When ZrNi2 (Fd-3m) (3 GPa) is calculated with PBEsol, the unit-cell edge length a is 6.834 angstrom, the density ρ is 8.681 g/cm3, the mean nearest-neighbour distance is 2.555 angstrom, the shortest Zr–neighbor distance in the first coordination shell is 2.833 angstrom, the longest Zr bond length in the first coordination shell is 2.959 angstrom and the dilatation ΔV/V is -1.700 %. As measured, ZrNi2 (C15, Fd-3m) at ambient pressure has a = 6.915 Å.
When Ru4CoNiAl6 (Cmmm) is calculated with PBEsol, the unit-cell edge length a is 4.115 angstrom, the b-axis length is 12.36 angstrom, the cell length c is 5.987 angstrom, the density ρ is 7.461 g/cm3, the mean nearest-neighbour distance is 2.518 angstrom and the shortest Ni–neighbor distance in the first coordination shell is 2.546 angstrom.
When PbRe2O6 (R-3m) (uniaxially strained by +2.4% along [0001]) is calculated with PBE, the unit-cell edge length a is 10.61 angstrom, the cell length c is 11.58 angstrom, the density ρ is 8.944 g/cm3, the mean nearest-neighbour distance is 2.006 angstrom, the shortest Re–neighbor distance in the first coordination shell is 1.885 angstrom and the longest Re bond length in the first coordination shell is 2.072 angstrom. Experiment gives unstrained PbRe2O6 (rhombohedral phase I, R-3m) a = 10.37, c = 11.118 Å (300 K, hexagonal setting, powder XRD).
When Mg4Zn3O7 (R-3m) (ε_biax = +2.4% in the (0001) plane) is calculated with r²SCAN, the unit-cell edge length a is 3.065 angstrom, the cell length c is 50.67 angstrom, the density ρ is 4.900 g/cm3, the mean nearest-neighbour distance is 2.137 angstrom, the shortest Mg–neighbor distance in the first coordination shell is 2.123 angstrom and the longest Mg bond length in the first coordination shell is 2.139 angstrom.
When CsScMo2O8 (P-3m1) (-1% uniaxial strain along [1-100]) is calculated with PBE, the unit-cell edge length a is 5.842 angstrom, the cell length c is 8.426 angstrom, the density ρ is 3.296 g/cm3, the mean nearest-neighbour distance is 1.930 angstrom, the shortest Sc–neighbor distance in the first coordination shell is 2.096 angstrom and the longest Sc bond length in the first coordination shell is 2.104 angstrom.
We ran r²SCAN on ScNbCS (R3m) (-0.8% uniaxial strain along [0001]) and found that its unit-cell edge length a is 3.353 angstrom, its cell length c is 17.65 angstrom, its density ρ is 5.272 g/cm3, its mean nearest-neighbour distance is 2.333 angstrom, its shortest S–neighbor distance in the first coordination shell is 2.594 angstrom and its longest S bond length in the first coordination shell is 2.673 angstrom.
When LaY3Co4Si4 (P4mm) is calculated with PBE, the unit-cell edge length a is 4.008 angstrom and the cell length c is 13.57 angstrom.
When elemental ruthenium (Fm-3m) is calculated with PBE, the unit-cell edge length a is 3.809 angstrom, the density ρ is 12.14 g/cm3 and the mean nearest-neighbour distance is 2.694 angstrom. In experiments on Ru (P63/mmc), the density is 12370 kg/m³ (293 K).
When RhCuAl2 (Fm-3m) is calculated with PBE, the unit-cell edge length a is 5.999 angstrom, the density ρ is 6.781 g/cm3, the mean nearest-neighbour distance is 2.598 angstrom, the shortest Al–neighbor distance in the first coordination shell is 2.598 angstrom and the longest Al bond length in the first coordination shell is 2.598 angstrom.
When NbNO (I41md) (uniaxially strained by +1% along [110]) is calculated with PBE, the unit-cell edge length a is 3.946 angstrom, the cell length c is 10.34 angstrom, the density ρ is 5.071 g/cm3, the mean nearest-neighbour distance is 1.940 angstrom, the shortest Nb–neighbor distance in the first coordination shell is 1.920 angstrom and the longest Nb bond length in the first coordination shell is 2.082 angstrom.
We ran PBE on Hg2Zn5S6Se (R3m) (ε_biax = -1.5% in the (0001) plane) and found that its unit-cell edge length a is 3.905 angstrom, its cell length c is 69.89 angstrom, its density ρ is 5.394 g/cm3, its mean nearest-neighbour distance is 2.390 angstrom, its shortest Hg–neighbor distance in the first coordination shell is 2.526 angstrom and its longest Hg bond length in the first coordination shell is 2.638 angstrom.
We ran PBE+D3(BJ) on hafnium(IV) chloride (P2/c) (uniaxially strained by +1% along [100]) and found that its unit-cell edge length a is 6.370 angstrom, its b-axis length is 7.365 angstrom, its cell length c is 6.183 angstrom, its density ρ is 3.883 g/cm3, its mean nearest-neighbour distance is 2.377 angstrom and its shortest Cl–neighbor distance in the first coordination shell is 2.308 angstrom. Experimentally, HfCl4 (P2/c) has a = 6.327, b = 7.377, c = 6.2 Å (diffraction, on the paper's own axes). Experimentally, unstrained HfCl4 (P2/c) has a density of 3.9 g/cm³.
When γ-indium(II) selenide (R3m) is calculated with r2SCAN+D3(BJ), the unit-cell edge length a is 4.024 angstrom, the cell length c is 25.30 angstrom, the density ρ is 5.442 g/cm3 and the mean nearest-neighbour distance is 2.645 angstrom. In the lab, it shows a = 4.001 Å (γ, single crystal) and a density of 5.53 g/cm³ (rhombohedral).
When ZrTi3Si2Ge2 (Pm) (-1% biaxial strain in the (001) plane) is calculated with r²SCAN, the unit-cell edge length a is 5.109 angstrom, the b-axis length is 3.634 angstrom, the cell length c is 7.335 angstrom, the density ρ is 5.677 g/cm3, the mean nearest-neighbour distance is 2.524 angstrom and the shortest Ge–neighbor distance in the first coordination shell is 2.449 angstrom.
When ZrHfTi2O8 (P-1) (ε_biax = -2% in the (001) plane) is calculated with PBE, the unit-cell edge length a is 4.686 angstrom, the b-axis length is 5.549 angstrom, the cell length c is 5.733 angstrom, the density ρ is 5.956 g/cm3, the mean nearest-neighbour distance is 1.977 angstrom and the shortest Ti–neighbor distance in the first coordination shell is 1.934 angstrom.
We ran PBE+D3(BJ) on Nb2WMoS8 (Pmm2) (uniaxially strained by +3% along [100]) and found that its unit-cell edge length a is 3.330 angstrom, its b-axis length is 11.89 angstrom, its cell length c is 5.572 angstrom, its density ρ is 5.434 g/cm3, its mean nearest-neighbour distance is 2.421 angstrom and its shortest S–neighbor distance in the first coordination shell is 2.401 angstrom.
When Hg3CdS2Te2 (P4/mmm) (1.5 GPa) is calculated with PBE, the unit-cell edge length a is 4.134 angstrom, the cell length c is 11.68 angstrom, the density ρ is 8.598 g/cm3, the mean nearest-neighbour distance is 2.850 angstrom, the shortest S–neighbor distance in the first coordination shell is 2.753 angstrom and the longest S bond length in the first coordination shell is 3.088 angstrom.
We ran PBEsol on Ni4GeSi (Pmc21) and found that its unit-cell edge length a is 3.742 angstrom, its b-axis length is 7.108 angstrom, its cell length c is 4.984 angstrom, its density ρ is 8.404 g/cm3 and its mean nearest-neighbour distance is 2.319 angstrom.
When NiPt (R-3m) is calculated with PBE, the unit-cell edge length a is 2.715 angstrom, the cell length c is 12.75 angstrom, the density ρ is 15.53 g/cm3 and the mean nearest-neighbour distance is 2.641 angstrom.
We ran PBE+D3(BJ) on Sb2SSeI2 (Pmn21) (+2.4% uniaxial strain along [010]) and found that its unit-cell edge length a is 4.074 angstrom, its b-axis length is 8.755 angstrom, its cell length c is 10.19 angstrom, its density ρ is 5.561 g/cm3, its mean nearest-neighbour distance is 2.761 angstrom and its shortest S–neighbor distance in the first coordination shell is 2.505 angstrom.
When GdPt2Si2 (P4/nmm) is calculated with PBE+U, the unit-cell edge length a is 4.235 angstrom and the cell length c is 9.839 angstrom. Experimentally, it has a = 4.183, c = 9.813 Å (diffraction).
We ran rev-vdW-DF2 on Mo4Se3Te5 (Pm) and found that its unit-cell edge length a is 5.966 angstrom, its b-axis length is 3.447 angstrom, its cell length c is 13.70 angstrom, its density ρ is 7.418 g/cm3, its mean nearest-neighbour distance is 2.624 angstrom and its β (conventional cell) is 90.03 degrees.
When TaTi2VSi4 (Pmmm) is calculated with PBE, the unit-cell edge length a is 3.526 angstrom, the b-axis length is 4.428 angstrom, the cell length c is 7.472 angstrom, the density ρ is 6.263 g/cm3, the mean nearest-neighbour distance is 2.549 angstrom and the shortest Si–neighbor distance in the first coordination shell is 2.524 angstrom.
When Re2Fe3C (P41212) is calculated with PBE, the unit-cell edge length a is 6.510 angstrom and the cell length c is 6.510 angstrom.